Calculated properties

- ferroelectric lithium niobate: PBEsol (remark: without LO-TO splitting) top optical phonon 877 cm⁻¹ [experiment: LiNbO3 (R-3): highest zone-centre phonon 738 cm⁻¹ (powder, Raman scattering)]
- ordered Mg0.5Zn0.5O (P-4m2), at 8 gigapascals: GW (G₀W₀@PBE) theoretical band gap 4.0 eV [experiment: Mg0.5Zn0.5O (alloy): band gap 4.5 eV (film, metastable solid solution)]
- VCuI2F (P2/m): r2SCAN (remark: doubtful: it includes the strain energy of another functional's geometry) energy of formation -1.1 eV per atom
- GaAl2Sb3 (P3m1), +2.4% biaxial strain in the (10-10) plane, other dimensions held: PBEsol (remark: without LO-TO splitting) top optical phonon 303 cm⁻¹